NiPb(001) surface [No. 129] by r²SCAN => r2SCAN-calculated energy of nondissociative adsorption of H$_{2}$S -0.09 eV
Fe3Se4 [Fd-3m] by r²SCAN => E$_{form}$ -0.4 eV/atom [lab value: Fe3Se4 (C2/m): formation enthalpy -235 kJ/mol, or -0.348 eV per atom (give or take 0.044, at 298 K)]
HfSi$_{2}$N$_{4}$ [No. 164] by r2SCAN+rVV10 => calculated E$_{gap}$ 1.5 eV
ZnS [No. 58] by r2SCAN+rVV10 => cell volume per atom 20 Å3/atom [lab value: ZnS (8-layer polytype, P63mc): volume 19.71 Å³/atom (diffraction)]
PbB4O7 [Pmn21] by r²SCAN => E$_{form}$ -2.4 eV/atom [lab value: formation enthalpy -2858 kJ/mol, or -2.468 eV/atom (298 K)]
W3B2C2 [P63/mmc] by r²SCAN => E$_{form}$ -0.2 eV/atom
Os$_{2}$As$_{3}$Se [No. 12] by r2SCAN+rVV10 => cell volume per atom 17 Å3/atom
Sc$_{3}$ZrGaSi$_{2}$Te [No. 63] by r2SCAN+rVV10 => E$_{form}$ -1.0 eV/atom
Mg23SnN16 [P1] by r2SCANh => E$_{form}$ -0.8 eV/atom
ordered Mg$_{3.25}$Zn$_{1.75}$SbO$_{7}$F [No. 121] by r²SCAN => mass per unit volume 4.74 g/cm3, energy relative to competing phases 46 meV per atom, cohesive energy E$_{c}$ 4.61 eV/atom
Ca$_{7}$Sb$_{8}$O$_{27}$ [No. 160] by HSE06 => mass per unit volume 5.08 g/cm3, energy relative to competing phases 92 meV per atom
Hf3SiO8 [I-42m], interstitial Ag by r2SCAN, against HSE06's band edges => E$_{C}$ − E$_{D}$ 1.17 eV, deepest defect level measured from the nearest band edge 1.17 eV, acceptor ionisation energy (E$_{A}$ − E$_{V}$) 5.14 eV
Sr$_{3}$MoO$_{6}$(01$\bar{1}$2) surface [No. 148] by r²SCAN => surface energy γ 0.9 J/m2
Re5Al8 [I4/mmm] by r²SCAN => mass per unit volume 10.26 g/cm3, cohesive energy E$_{c}$ 5.42 eV/atom, DOS(E$_{F}$) 0.537 per eV per atom
Ti3GeN2 [P63/mmc] by r²SCAN => shear modulus G 125 GPa, E 313 GPa
PdPtSe$_{2}$ [No. 14] by r²SCAN => magnetization M 0.0 μB/atom